DFT results

According to r²SCAN, delta-titanium hydride has an average volume per atom of 7.1 Å³ per atom. When TiH2 (Fm-3m) is measured, the volume is 7.42 Å³/atom (diffraction).
According to PBEsol+D3, MgZnO$_2$ [P3m1] (P3m1 order with 17% unlike pairs) has an average volume per atom of 11.8 Å³ per atom.